HISS+SOC run on (11-20) trigonal barium copper selenide BaCu2Se2 surface in P-3m1, film thickness 10.4 Å finished: calculated smallest direct gap = 2.178 eV [experiment: bulk BaCu2Se2 (Pnma): band gap 1.8 eV (powder, 295 K, diffuse reflectance)]